Simulation summary

formula & space group & lab value & theory & remark & result \\
\hline
BeO & P6_3/m & BeO (wurtzite, P63mc): band gap = 10.6 eV & r²SCAN & - & r²SCAN energy gap without spin-orbit interaction 7.09 eV \\
SrCa2FeH8 & P-3m1 & - & r²SCAN & - & density of states effective mass for electrons 2.9 m0; conduction-band effective DOS at 300 K 1.2e+20 cm^-3; energy separation to the next conduction band 0.53 eV; effective hole mass 22 m0; hole DOS mass mdh 39 m0; effective DOS Nv (T = 300 K) 6.1e+21 cm^-3 \\
BaSrYNbO6 & P-1 & - & r²SCAN & - & mean atomic volume 14.6 Å³/atom \\
ZnP2S6 & C2/c & - & r²SCAN & - & E_hull 45 meV/atom; atomization energy per atom 3.24 eV/atom; crystallographic density Dx 2.67 g cm⁻³ \\
ErPdCu4 & F-43m & - & r²SCAN & - & spectral position of the reflectivity minimum 550 nm; dip reflectivity R_dip 47 % \\
DyNi(SO4)(OH)3 & Pnma & - & r²SCAN+U & - & S 3p electron count per atom (filled states) 1.2; S 3p-band center vs. VBM (occupied states) -7.22 eV; O 2p electron count per atom (filled states) 5.0; O 2p-band center vs. VBM (occupied states) -3.65 eV \\
Sr3Mg3Ag2 & Pnma & - & r²SCAN & - & density of states at the Fermi energy 0.68 per eV per atom \\
CuNpO2(TeO3)2 & P-1 & - & r²SCAN+rVV10 & - & hole DOS mass mdh 2.6 m0; effective DOS Nv (T = 300 K) 1e+20 cm^-3; spacing between the uppermost valence band and the next one of like spin 0.07 eV \\
ScTi2Cu6 & R-3m & - & r²SCAN & - & ρλ along the worst axis 13.9 ×10⁻¹⁶ Ω m² \\
Ca6SbO8 & Fm-3m & - & r²SCAN & metallic, and in good metals electrons carry most of the heat & B/G ratio 1.55; longitudinal speed of sound 7.21 km/s; transverse wave speed cT 4.24 km/s; average sound velocity 4.70 km/s; Debye temperature θD 573 K; minimum phonon thermal conductivity 1.5 W/mK \\
CuMg2WO6 & P1 & - & r²SCAN & - & NN W–O separation 1.81 Å; NN Cu–O separation 1.88 Å; NN Mg–O separation 2.01 Å \\
LaTiRh & P4/nmm & - & r²SCAN & - & mean atomic volume 22.1 Å³/atom \\
Ti6P2N & C2/m & - & r²SCAN & - & computed energy band gap 0.00 eV \\
Eu2GeSe4 & P2_1 & - & r²SCAN+rVV10 & - & net magnetic moment μ 2.00 Bohr magnetons per atom \\
La2Ni4P3 & I-4m2 & - & r²SCAN & - & spectral position of the reflectivity minimum 440 nm; dip reflectivity R_dip 40 % \\
KLi4NbO5 & P-1 & - & r²SCAN & - & electron effective mass 6.20 m0 \\